First-principles data

compound	symmetry	system	functional	remark	result	expt.
ordered W0.5Mo0.5O3	P4mm	ε_biax = +1.5% in the (001) plane	HSE06@PBE	-	theoretical band gap 1.7 eV	-
Ca2SnTiO6	Pmm2	-	SevenNet-l3i5 (machine-learned potential)	-	formation energy per atom -2.6 eV atom⁻¹	-
HfSi2C3	P3m1	-	GGA-PBE	-	theoretical band gap 0.0 eV	-
1T-TiSe2	-	-	optB88-vdW	-	volume 22 Å³/atom	volume 21.60 Å³/atom (diffraction)
β-Sn3N4	-	+2% uniaxial strain parallel to [0001]	CHGNet 0.3.0 (machine-learned potential)	-	volume 18 Å³/atom	-
Sc2GaN3	P-3m1	-	GGA-PBE	-	crystallographic density Dx 5.093 g cm⁻³; average nearest-neighbor distance 2.214 angstrom; lattice parameter a 3.151 angstrom; cell length c 15.29 angstrom; average Ga-site bond length (6 nearest neighbors) 2.185 angstrom	-
ordered Sn0.5Ge0.5Se	Pmn21	-	rev-vdW-DF2	-	lattice parameter a 4.033 angstrom; unit-cell parameter b 11.28 angstrom; cell length c 4.452 angstrom; crystallographic density Dx 5.727 g cm⁻³; average nearest-neighbor distance 2.687 angstrom; shortest Ge–X distance (X in the first shell) 2.585 angstrom	-
ordered AlAs0.5Sb0.5	R3m	ε_biax = +2.4% in the (10-10) plane	SevenNet-0 (machine-learned potential)	-	lowest optical-branch frequency at the BZ center (negative for an imaginary mode) 65.75 cm⁻¹	-
FeCo3PtNi3	Pmm2	-2.4% uniaxial strain parallel to [010]	GGA-PBEsol	-	lattice parameter a 2.555 angstrom; unit-cell parameter b 7.893 angstrom; cell length c 4.402 angstrom; crystallographic density Dx 11.29 g cm⁻³; average nearest-neighbor distance 2.422 angstrom; shortest Co–X distance (X in the first shell) 2.384 angstrom	-
WC-type VN	-	-	GGA-PBE	without LO-TO splitting	highest optical phonon frequency at Γ 584 cm⁻¹	-
IrCo7	Fmmm	-	PET-OMat-S (machine-learned potential)	-	volume 11 Å³/atom	-
RuCoCu4Al6	P2/m	at 1.5 gigapascals	GGA-PBEsol	-	lattice parameter a 4.877 angstrom; unit-cell parameter b 4.688 angstrom; cell length c 7.029 angstrom; crystallographic density Dx 5.956 g cm⁻³; average nearest-neighbor distance 2.467 angstrom; shortest Al–X distance (X in the first shell) 2.361 angstrom	-